Task: estimate the PET-MAD-S 1.6 (machine-learned potential) result for monoclinic PdP$_{2}$ (space group C2/c).
Answer: volume 17 Å³ per atom

Q: What does r²SCAN+D3(BJ) give for TiNb3S8 (space group C2/m)?
A: The mean distance from the Ti site to its 6 nearest neighbours is 2.430 Å.

Task: estimate the r²SCAN+rVV10 result for monoclinic Sr$_{2}$GeO$_{4}$ (space group P2$_{1}$/m).
Answer: formation energy -2.7 eV per atom

Task: estimate the rSCAN result for SiGeC2 (space group Ama2) (remark: doubtful: it includes the strain energy of another functional's geometry).
Answer: formation energy 0.9 eV per atom

Q: What does vdW-DF2 give for tetragonal ordered Cs$_{0.5}$Rb$_{0.5}$NaS (space group P4mm)?
A: The elastic constant C13 is 16.85 GPa, the elastic constant C33 is 31.31 GPa, the elastic constant C44 is 8.27 GPa, the Poisson's ratio (Hill average) is 0.293, the longitudinal speed of sound in a polycrystal is 3.475 km/s and the transverse speed of sound in a polycrystal is 1.879 km/s.

Q: What does LDA give for tetragonal HfTaTi$_{2}$N$_{4}$ (space group I4/mmm) (on the lattice of HfZrTi2N4)?
A: The density of states within about 0.2 eV of the Fermi level is 0.446 states/eV per atom.

Task: estimate the vdW-DF result for B2 CsI (at 2 GPa).
Answer: volume 45 Å³ per atom
In the lab, CsI (Pm-3m) at ambient pressure shows a volume of 47.62 Å³/atom (diffraction).

Q: What does PET-MAD-S 1.6 (machine-learned potential) give for orthorhombic ordered Mg$_{0.75}$Zn$_{0.25}$O (space group Cmmm) (-2% biaxial strain in the (001) plane)?
A: The energy relative to the unstrained cell is 9.115 meV/atom and the mean in-plane stress, positive in tension is -8.003 GPa.

Q: What does MS0 give for tetragonal ScHfTi$_{2}$Sb$_{2}$ (space group I4mm)?
A: The volume is 20 Å³ per atom.

Task: estimate the r²SCAN result for MnCoP4 (space group P2/m) (on the lattice of MnRuP4).
Answer: magnetic moment 0.2 μB per atom

Task: estimate the TPSS result for cubic MnAl$_{4}$ (space group Im$\bar{3}$m).
Answer: density of states within about 0.4 eV of the Fermi level 0.438 states/eV per atom and largest spin moment on one atom 1.181 μB

Q: What does r²SCAN give for hexagonal Nb$_{3}$CN$_{2}$ (space group P$\bar{6}$2m)?
A: The resistivity from phonons at 300 K (along c) is 28.29 μΩ cm, the electron-phonon coupling constant λ is 0.317 and the electrons' mean free path at 300 K is 5.980 nm.

Q: What does LDA give for C40 NbGe$_{2}$?
A: The volume is 16 Å³ per atom.

Q: What does GGA-PBEsol give for Ba2Te2SeS (space group P1)?
A: The volume is 35 Å³ per atom.

Task: estimate the r²SCAN+SOC result for orthorhombic CaScPt$_{2}$ (space group Amm2).
Answer: density of states within about 0.4 eV of the Fermi level 0.493 states/eV per atom

Task: estimate the r²SCAN result for Sc2GaAlN4 (space group P4/mmm) (at 4.5 GPa).
Answer: lowest optical phonon at the zone centre (negative if imaginary) 121.2 cm⁻¹